{"formula": "PtGa", "sg": "R-3m", "xc": "r2SCAN-L", "remark": "doubtful: it includes the strain energy of another functional's geometry", "formation energy per atom [eV/atom]": -0.51, "expt.": "PtGa (P213): formation enthalpy -115 kJ/mol, or -0.594 eV per atom (give or take 0.024, by direct synthesis calorimetry)"}